Simulation summary

Al4GaInP2Sb4 in Cm was studied in r2SCAN+SOC, where its volume equals 27 Å³/atom.

Within LDA, α-SnS ((100) plane strained biaxially by +1%) is found to have an energy relative to the unstrained cell of 1.334 meV/atom and a mean in-plane stress, positive in tension of 0.900 GPa.

Cs<sub>2</sub>NaIrCl<sub>6</sub> in Fm-3m (+1.6% axial strain in the [110] direction) was studied in r2SCANh, where its calculated band gap equals 2.8 eV.

Within PBEsol, Zn<sub>3</sub>Mg<sub>2</sub>STe<sub>4</sub> in R3m (in the Cd<sub>3</sub>Mg<sub>2</sub>STe<sub>4</sub> lattice) (remark: without LO-TO splitting) is found to have a highest zone-center phonon of 316 cm-1.

Within HSE06, GeBi<sub>4</sub>Te<sub>7</sub> in P-3m1 (shear strain of +1.5% between the [1-100] and [0001] directions) is found to have a calculated band gap of 0.9 eV. When unstrained GeBi4Te7 (P-3m1) is measured, the band gap is 0.21 eV (electrical resistivity).

Within HSE12s, In<sub>3</sub>AlPSb<sub>3</sub> in Amm2 (in the In<sub>3</sub>AlAsSb<sub>3</sub> lattice) is found to have a calculated band gap of 0.3 eV.

Within r2SCAN, Cu<sub>2</sub>SnS<sub>3</sub> in Imm2 is found to have a highest zone-centre vibration of the computed cell of 353.9 cm⁻¹.

Within r2SCAN, HfTaWMo in Pmmm (in the TiTaWMo lattice) is found to have a mean distance to the nearest neighbour of 2.759 Å and a mean distance from the Hf site to its 8 nearest neighbours of 2.766 Å.

CdZn4SSe4 in I-4m2 was studied in HSE06, where its formation energy equals -0.9 eV/atom.

Within PET-OMat-S (machine-learned potential), Y<sub>3</sub>As<sub>2</sub> in R-3m is found to have a bulk modulus of 54 GPa.

Within PBEsol, HfZrN<sub>2</sub> in P4/mmm is found to have a density of states within about 0.2 eV of the Fermi level of 0.308 states/eV per atom, a mean Fermi velocity of 10.11 10⁵ m/s, a shear modulus (Hill average) of 164.3 GPa, a Young's modulus (Hill average) of 411.6 GPa, a Drude plasma energy (mean over directions) of 9.094 eV and a Drude plasma energy (in the basal plane) of 9.092 eV.

Within r2SCAN+rVV10, CaLaLiS<sub>3</sub> in C2/m is found to have a calculated smallest direct gap of 2.185 eV.

Within PBEsol, Ga<sub>2</sub>SiO<sub>5</sub> in Cmcm (remark: without LO-TO splitting) is found to have a highest zone-center phonon of 910 cm-1.

Within PET-MAD-S 1.6+D3(BJ) (machine-learned potential), Cs<sub>3</sub>AuCl<sub>2</sub> in I4/mmm is found to have an elastic constant C44 of 3.60 GPa, a Poisson's ratio (Hill average) of 0.290, a longitudinal speed of sound in a polycrystal of 2.351 km/s, a transverse speed of sound in a polycrystal of 1.277 km/s and an elastic Debye temperature of 121.4 K.

Within r2SCAN, Sn<sub>3</sub>SiGe<sub>4</sub> in Pmm2 is found to have a volume of 27 Å³/atom.

PtN<sub>2</sub>O<sub>2</sub> in R-3m (1 GPa) was studied in SevenNet-l3i5+D3(BJ) (machine-learned potential), where its lowest optical phonon at the zone centre (negative if imaginary) equals -124.0 cm⁻¹.

1T-SiTe<sub>2</sub> in P-3m1 was studied in optB88-vdW (remark: without LO-TO splitting), where its highest zone-center phonon equals 291 cm-1.

Within PBEsol, L12 Pt<sub>3</sub>Sn is found to have a formation energy of -0.4 eV/atom. Experiment gives it a formation enthalpy of -200 kJ/mol (give or take 0.022, at 298 K, by direct calorimetry).

Within HISS, LaPtIn<sub>3</sub> in I4mm is found to have a volume of 25 Å³/atom.

N in C2/c (+1% axial strain in the [001] direction) was studied in HSE06+D3(BJ), where its calculated smallest direct gap equals 9.687 eV. When N2 (Pa-3) is measured, the optical gap is 8.5 eV (film, 6 K, VUV absorption).

MgZn<sub>2</sub>Be<sub>3</sub>As<sub>3</sub>H<sub>3</sub> in R3 was studied in r2SCAN, where its formation energy equals 0.0 eV/atom.

Within HSE06, LuRuIn<sub>5</sub> in P4/mmm (in the LaRuIn<sub>5</sub> lattice) is found to have a density of states within about 0.2 eV of the Fermi level of 0.309 states/eV per atom.

Within r2SCAN, B2 RuAl in Pm-3m (-1.5% axial strain in the [111] direction) is found to have a lattice constant a of 2.975 Å, a density of 8.081 g/cm³, a mean distance to the nearest neighbour of 2.544 Å, a shortest distance from Al to its first shell of neighbours of 2.544 Å, a longest distance from Al to its first shell of neighbours of 2.587 Å and a mean transverse strain of 0.362 %. Experiment gives unstrained RuAl (Pm-3m) a = 2.992 Å (quoted from Fleischer et al.). Experiment gives unstrained RuAl (B2, Pm-3m) a density of 7.95 g/cm³.

Within LDA, rock-salt HgS in Fm-3m is found to have a density of states within about 0.2 eV of the Fermi level of 0.457 states/eV per atom and a mean Fermi velocity of 6.179 10⁵ m/s.

cubic ZnSe (-3% axial strain in the [111] direction) was studied in PBEsol, where its lowest optical phonon at the zone centre (negative if imaginary) equals 212.8 cm⁻¹, its mean lattice thermal conductivity at 300 K equals 19.60 W/(m K), its lattice thermal conductivity across the c axis at 300 K equals 19.08 W/(m K), its lattice thermal conductivity along the c axis at 300 K equals 20.63 W/(m K) and its mean lattice thermal conductivity at 300 K with a single isotope of each element equals 20.65 W/(m K). Measurements on unstrained ZnSe (cubic, F-43m) find a thermal conductivity of 18 W/(m K) (single crystal). Measurements on unstrained ZnSe (sphalerite, F-43m) find a thermal conductivity of 19 W/(m K).

Within PBEsol, LuIn3C6N12 in R3 is found to have a hole mass (harmonic mean over directions) of 1.547 m_e, a shear modulus (Hill average) of 28.66 GPa, a Young's modulus (Hill average) of 76.76 GPa, a highest zone-centre vibration of the computed cell of 2226 cm⁻¹, an energy of mixing from Lu2C3N6 and In2C3N6 in the R-3c structure of 5.392 meV/atom and a Poisson's ratio (Hill average) of 0.339.

Within r2SCAN, AgInC<sub>4</sub>N<sub>4</sub> in P-43m (3 GPa) (remark: without LO-TO splitting) is found to have a highest zone-center phonon of 2319 cm-1.

YScInN3 in P3m1 was studied in r2SCAN, where its lattice constant a equals 3.340 Å, its lattice constant c equals 8.019 Å, its density equals 6.232 g/cm³, its mean distance to the nearest neighbour equals 2.323 Å, its shortest distance from In to its first shell of neighbours equals 2.339 Å and its longest distance from In to its first shell of neighbours equals 2.365 Å.

Within r2SCAN+D4, Ba<sub>2</sub>OTe in P4/nmm is found to have a volume of 32 Å³/atom. Experimentally, Ba2OTe (P4/nmm) has a volume of 31.49 Å³/atom (200 K, diffraction).

Within PBEsol, Ag<sub>2</sub>GeSiSe<sub>4</sub> in Fmm2 (remark: without LO-TO splitting) is found to have a highest zone-center phonon of 409 cm-1.

NaHTe in C2 was studied in HSE06+BSE, where its binding energy of the lowest direct exciton equals 0.997 eV and its energy of the lowest bright exciton equals 2.422 eV.

Within OFR2, FeB<sub>2</sub> in P6<sub>3</sub>/mmc is found to have a volume of 8 Å³/atom. As measured, FeB2 (P6/mmm) has a volume of 8.12 Å³/atom (diffraction).